Compound, Symmetry, Method, Result, lab value
defect chalcopyrite CdIn2Te4, I-4, LAK, cell parameter a 6.495 angstrom; unit cell dimension c 12.846 angstrom, "a = 6.205, c = 12.41 Å (defect chalcopyrite, 298 K)"
L21 SnZrPd2, -, RPBE, cell parameter a 6.687 angstrom, "a = 6.561 Å (cubic MnCu2Al-type full Heusler, 300 K, powder XRD)"
FeLuO3 orthoferrite, -, AM05, cell parameter a 5.565 angstrom; lattice constant b 7.501 angstrom; unit cell dimension c 5.148 angstrom, "a = 5.215, b = 5.554, c = 7.564 Å (orthorhombic perovskite, Pbnm setting, powder XRD, on the paper's own axes)"
NaCl-type HfC, -, optB86b-vdW, cell parameter a 4.634 angstrom, a = 4.638 Å
scacchite (MnCl2), #166, r2SCAN meta-GGA, cell parameter a 3.686 angstrom; unit cell dimension c 18.174 angstrom, "a = 3.711, c = 17.59 Å (scacchite, rhombohedral)"
B2 CdTm, -, PBE0, cell parameter a 3.686 angstrom, "a = 3.663 Å (CsCl type, 298 K)"
Na2O2, #189, optB86b-vdW, cell parameter a 6.209 angstrom; unit cell dimension c 4.464 angstrom, "a = 6.22, c = 4.47 Å"
Sn2Rh, #140, r2SCAN meta-GGA, cell parameter a 6.435 angstrom; unit cell dimension c 5.710 angstrom, "a = 6.41, c = 5.65 Å (CuAl2 type (C16))"